Formula; Space group; Case; measured; Method; Result
Cs1 Li2 Rb1 S2; P4mm; -; -; DFT-HSE06; "calculated minimum direct energy gap 3.731 eV; harmonic average of the effective mass of holes over crystal directions 1.089 mₑ; modulus of rigidity (Hill average) 13.77 GPa; E_VRH 33.83 GPa; elastic stiffness constant C11 47.64 GPa; elastic stiffness constant C12 12.05 GPa"
rock-salt CaSe; Fm-3m; uniaxial strain ε = +0.5% along [111]; unstrained CaSe (Fm-3m): smallest direct gap = 4.9 eV; optB88-vdW; calculated minimum direct energy gap 3.205 eV